At the PBEsol level, Hg₂Zn₅S₆Te [R3m, No. 160] shows a volume of 22.1 Å³/atom.

At the PET-OMAD-S+D3(BJ) (machine-learned potential) level, γ-GaSe [R3m] (+1% biaxial strain in the (0001) plane) shows a volume of 23.2 Å³/atom. Measurements on unstrained GaSe (P63/mmc) find a volume of 24.13 Å³/atom (diffraction).

According to PBEsol, WTiO₄ [Cmmm, No. 65] (at a pressure of 5 GPa) has a volume of 10.6 Å³/atom.

According to PBEsol, Cs₄HfSnCl₁₂ [R3̄m, No. 166] (+1.5% biaxial strain parallel to (101̄0)) has a volume of 31.3 Å³/atom.

According to TPSS, Pb3C2Ge [P63mc] has a volume of 23.6 Å³/atom.

According to PBE, MoAl2 [I41/amd] has a volume of 15.2 Å³/atom.

At the PBE level, MnO2 [P42nm] shows a volume of 9.4 Å³/atom. Experiment gives MnO2 (P42/mnm) a volume of 9.24 Å³/atom (diffraction).

According to r²SCAN, LaPd₂Al₃ [P6/mmm, No. 191] has a volume of 18.6 Å³/atom. Experiment gives LaPd2Al3 (P6/mmm) a volume of 18.51 Å³/atom (diffraction).